gamma-InSe / r2SCAN+D3(BJ) / length of lattice vector a 4.023 Å / lattice parameter c 25.32 Å / ρ<sub>calc</sub> 5.441 g/cm3 / ⟨d<sub>NN</sub>⟩ 2.644 Å / shortest distance between indium and a neighbouring atom 2.644 Å [expt.: a = 4 Å (rhombohedral, X-ray diffraction), density 5.59 g/cm³ (rhombohedral)]
HfZrO4 in P2/c / r²SCAN / length of lattice vector a 5.653 Å / unit-cell parameter b 5.654 Å / lattice parameter c 5.999 Å / ρ<sub>calc</sub> 6.550 g/cm3 / ⟨d<sub>NN</sub>⟩ 2.055 Å / conventional unit cell angle β 118.1 degrees
Ba<sub>2</sub>SrMg in Cmmm, no. 65 / r²SCAN / length of lattice vector a 6.263 Å / unit-cell parameter b 6.265 Å / lattice parameter c 10.59 Å / ρ<sub>calc</sub> 3.090 g/cm3 / ⟨d<sub>NN</sub>⟩ 3.926 Å / average nearest-neighbor distance around Ba (CN = 13) 4.221 Å
BaSWO<sub>6</sub> in P3, no. 143 / GGA-PBEsol / length of lattice vector a 5.393 Å / lattice parameter c 5.512 Å / ρ<sub>calc</sub> 5.373 g/cm3 / ⟨d<sub>NN</sub>⟩ 1.766 Å
Na<sub>2</sub>ScInBr<sub>6</sub> in R3, no. 146 / r²SCAN / length of lattice vector a 7.360 Å / lattice parameter c 20.28 Å / ρ<sub>calc</sub> 3.588 g/cm3 / ⟨d<sub>NN</sub>⟩ 2.768 Å
PdAl in P2<sub>1</sub>3, no. 198 / r²SCAN / length of lattice vector a 4.864 Å / ρ<sub>calc</sub> 7.698 g/cm3 / ⟨d<sub>NN</sub>⟩ 2.555 Å / shortest center-to-vertex distance in the Al coordination polyhedron 2.555 Å / maximum first-shell Al–neighbour separation r<sub>max</sub> 2.648 Å [expt.: a = 4.867 Å (FeSi type (B20), high-temperature phase); PdAl (rhombohedral, R-3): density 7.75 g/cm³ (298 K, X-ray density, X-ray diffraction)]
MgLa2GeO6 in R-3, at 10 GPa / HSE / length of lattice vector a 5.417 Å / lattice parameter c 13.06 Å / ρ<sub>calc</sub> 7.064 g/cm3 / ⟨d<sub>NN</sub>⟩ 1.986 Å / shortest center-to-vertex distance in the La coordination polyhedron 2.411 Å / maximum first-shell La–neighbour separation r<sub>max</sub> 2.411 Å
TeSe<sub>2</sub> in R-3m, no. 166 / HSE06+D3 / length of lattice vector a 3.913 Å / lattice parameter c 19.11 Å / ρ<sub>calc</sub> 5.613 g/cm3 / ⟨d<sub>NN</sub>⟩ 2.789 Å / shortest center-to-vertex distance in the Te coordination polyhedron 2.789 Å / maximum first-shell Te–neighbour separation r<sub>max</sub> 2.789 Å
Ga4Al2PSb5 in P3m1 / r²SCAN / length of lattice vector a 4.250 Å / lattice parameter c 21.06 Å / ρ<sub>calc</sub> 4.903 g/cm3 / ⟨d<sub>NN</sub>⟩ 2.580 Å
HfS6SnTi in No. 146 / r2SCAN+D3(BJ) / length of lattice vector a 6.199 Å / lattice parameter c 17.60 Å / ρ<sub>calc</sub> 4.571 g/cm3 / ⟨d<sub>NN</sub>⟩ 2.471 Å
GaAl<sub>2</sub>N<sub>3</sub> in I-4m2, no. 119 / r²SCAN / length of lattice vector a 3.124 Å / lattice parameter c 13.21 Å / ρ<sub>calc</sub> 4.269 g/cm3 / ⟨d<sub>NN</sub>⟩ 1.900 Å / shortest center-to-vertex distance in the Ga coordination polyhedron 1.948 Å / maximum first-shell Ga–neighbour separation r<sub>max</sub> 1.948 Å
LaTaN<sub>2</sub>O in Fmm2, no. 42 / HSE / length of lattice vector a 7.875 Å / unit-cell parameter b 8.198 Å / lattice parameter c 8.131 Å / ρ<sub>calc</sub> 9.208 g/cm3 / ⟨d<sub>NN</sub>⟩ 2.093 Å
Sr<sub>2</sub>AlNbO<sub>6</sub> in Fm-3m, no. 225, +3% equibiaxial strain in (111) / HSE / length of lattice vector a 7.891 Å / ρ<sub>calc</sub> 5.295 g/cm3 / ⟨d<sub>NN</sub>⟩ 2.113 Å / shortest center-to-vertex distance in the Nb coordination polyhedron 1.992 Å / maximum first-shell Nb–neighbour separation r<sub>max</sub> 1.992 Å / lattice strain perpendicular to the (111) planes -1.502 % [expt.: unstrained Sr2AlNbO6 (Fm-3m): a = 7.779 Å (295 K, X-ray powder diffraction)]
Mg<sub>2</sub>CdHg<sub>4</sub>S<sub>7</sub> in R3m, no. 160, +0.5% equibiaxial strain in (0001) / HSE / length of lattice vector a 4.159 Å / lattice parameter c 70.32 Å / ρ<sub>calc</sub> 5.616 g/cm3 / ⟨d<sub>NN</sub>⟩ 2.517 Å / shortest center-to-vertex distance in the Cd coordination polyhedron 2.546 Å / maximum first-shell Cd–neighbour separation r<sub>max</sub> 2.558 Å
palmierite (K<sub>2</sub>PbS<sub>2</sub>O<sub>8</sub>) / HSE / length of lattice vector a 5.544 Å / lattice parameter c 21.06 Å / ρ<sub>calc</sub> 4.243 g/cm3 / ⟨d<sub>NN</sub>⟩ 1.756 Å / average nearest-neighbor distance around S (CN = 4) 1.479 Å [expt.: a = 5.49 Å (trigonal), density 4.33 g/cm³ (trigonal, directly measured density)]
SiC in Imm2 / r²SCAN / length of lattice vector a 3.068 Å / unit-cell parameter b 5.636 Å / lattice parameter c 5.221 Å / ρ<sub>calc</sub> 2.950 g/cm3 / ⟨d<sub>NN</sub>⟩ 1.753 Å / shortest center-to-vertex distance in the C coordination polyhedron 1.627 Å [expt.: SiC (phase not stated): density 3.21 g/cm³ (platelets)]
wurtz-stannite Cu<sub>2</sub>CdSiSe<sub>4</sub>, uniaxial strain ε = +2% along [010] / HSE / length of lattice vector a 7.979 Å / unit-cell parameter b 7.002 Å / lattice parameter c 6.574 Å / ρ<sub>calc</sub> 5.276 g/cm3 / ⟨d<sub>NN</sub>⟩ 2.374 Å / shortest center-to-vertex distance in the Se coordination polyhedron 2.295 Å
KLi<sub>2</sub>F<sub>3</sub> in Immm, no. 71, +0.8% equibiaxial strain in (010) / HSE / length of lattice vector a 3.502 Å / unit-cell parameter b 4.023 Å / lattice parameter c 9.997 Å / ρ<sub>calc</sub> 2.594 g/cm3 / ⟨d<sub>NN</sub>⟩ 2.050 Å / shortest center-to-vertex distance in the K coordination polyhedron 2.667 Å
LiSnP in P3m1, no. 156 / r2SCAN+rVV10 / length of lattice vector a 3.809 Å / lattice parameter c 5.293 Å / ρ<sub>calc</sub> 3.911 g/cm3 / ⟨d<sub>NN</sub>⟩ 2.601 Å
CsCl-type RuSi / r²SCAN / length of lattice vector a 2.913 Å / ρ<sub>calc</sub> 8.676 g/cm3 / ⟨d<sub>NN</sub>⟩ 2.523 Å / shortest center-to-vertex distance in the Ru coordination polyhedron 2.523 Å / maximum first-shell Ru–neighbour separation r<sub>max</sub> 2.523 Å [expt.: a = 2.909 Å (CsCl type), density 8.5 g/cm³ (β, B2)]
Na<sub>2</sub>PbI<sub>4</sub> in Cmmm, no. 65 / r²SCAN / length of lattice vector a 9.139 Å / unit-cell parameter b 13.03 Å / lattice parameter c 4.599 Å / ρ<sub>calc</sub> 4.613 g/cm3 / ⟨d<sub>NN</sub>⟩ 3.244 Å / shortest center-to-vertex distance in the Na coordination polyhedron 3.242 Å
TiNbMoCo in F-43m / r²SCAN / length of lattice vector a 6.213 Å / ρ<sub>calc</sub> 8.188 g/cm3 / ⟨d<sub>NN</sub>⟩ 2.690 Å
In<sub>3</sub>GaAs<sub>3</sub>Sb in Pm, no. 6 / r²SCAN / length of lattice vector a 7.496 Å / unit-cell parameter b 4.316 Å / lattice parameter c 7.515 Å / ρ<sub>calc</sub> 5.509 g/cm3 / ⟨d<sub>NN</sub>⟩ 2.587 Å / conventional unit cell angle β 109.4 degrees
WP2 in Cmc21, -2% biaxial strain in the (001) plane / r²SCAN / length of lattice vector a 3.118 Å / unit-cell parameter b 10.95 Å / lattice parameter c 5.059 Å / ρ<sub>calc</sub> 9.451 g/cm3 / ⟨d<sub>NN</sub>⟩ 2.251 Å / shortest center-to-vertex distance in the P coordination polyhedron 2.150 Å [expt.: WP2 (Cmc21): a = 3.168, b = 11.165, c = 4.975 Å (295 K, X-ray diffraction, on the paper's own axes); unstrained WP2 (MoP2 type, Cmc21): density 9.17 g/cm³]
Cd<sub>2</sub>Fe<sub>3</sub>Si in R-3m, no. 166, +2.4% equibiaxial strain in (0001) / r²SCAN / length of lattice vector a 5.306 Å / lattice parameter c 11.23 Å / ρ<sub>calc</sub> 7.652 g/cm3 / ⟨d<sub>NN</sub>⟩ 2.538 Å / shortest center-to-vertex distance in the Fe coordination polyhedron 2.418 Å / maximum first-shell Fe–neighbour separation r<sub>max</sub> 2.994 Å
Ir<sub>2</sub>CuAl in Fm-3m, no. 225 / r²SCAN / length of lattice vector a 5.949 Å / ρ<sub>calc</sub> 14.98 g/cm3 / ⟨d<sub>NN</sub>⟩ 2.576 Å
Sc<sub>8</sub>Se<sub>7</sub>S<sub>5</sub> in C2, no. 5 / r²SCAN / length of lattice vector a 10.56 Å / unit-cell parameter b 7.657 Å / lattice parameter c 12.51 Å / ρ<sub>calc</sub> 3.875 g/cm3 / ⟨d<sub>NN</sub>⟩ 2.609 Å / conventional unit cell angle β 114.6 degrees
Hf<sub>2</sub>TiTe<sub>6</sub> in P-3m1, no. 164, +2% equibiaxial strain in (0001) / r2SCAN+D3(BJ) / length of lattice vector a 3.987 Å / lattice parameter c 19.77 Å / ρ<sub>calc</sub> 7.143 g/cm3 / ⟨d<sub>NN</sub>⟩ 2.858 Å / shortest center-to-vertex distance in the Te coordination polyhedron 2.807 Å / maximum first-shell Te–neighbour separation r<sub>max</sub> 2.884 Å
pyroxene-type BiGaO<sub>3</sub>, uniaxial strain ε = -2.4% along [001] / r²SCAN / length of lattice vector a 5.447 Å / unit-cell parameter b 5.190 Å / lattice parameter c 9.730 Å / ρ<sub>calc</sub> 7.888 g/cm3 / ⟨d<sub>NN</sub>⟩ 1.917 Å / shortest center-to-vertex distance in the Ga coordination polyhedron 1.847 Å [expt.: BiGaO3 (Pcca): a = 5.416, b = 5.133, c = 9.937 Å (time-of-flight neutron powder diffraction, on the paper's own axes)]
Mg2Cd3S3Te2 in R3m, +0.8% uniaxial strain along [11-20] / HSE / length of lattice vector a 4.297 Å / lattice parameter c 52.87 Å / ρ<sub>calc</sub> 4.320 g/cm3 / ⟨d<sub>NN</sub>⟩ 2.572 Å / shortest center-to-vertex distance in the S coordination polyhedron 2.447 Å / maximum first-shell S–neighbour separation r<sub>max</sub> 2.603 Å
AgPN<sub>2</sub> in I-42d, no. 122 / r²SCAN / length of lattice vector a 4.868 Å / lattice parameter c 7.447 Å / ρ<sub>calc</sub> 6.279 g/cm3 / ⟨d<sub>NN</sub>⟩ 1.831 Å / average nearest-neighbor distance around P (CN = 4) 1.642 Å
ZrPt<sub>2</sub>S<sub>2</sub>Te<sub>4</sub> in P3m1, no. 156, 0.5 GPa / r2SCAN+rVV10 / length of lattice vector a 3.838 Å / lattice parameter c 16.82 Å / ρ<sub>calc</sub> 8.170 g/cm3 / ⟨d<sub>NN</sub>⟩ 2.665 Å / shortest center-to-vertex distance in the Te coordination polyhedron 2.645 Å / maximum first-shell Te–neighbour separation r<sub>max</sub> 2.879 Å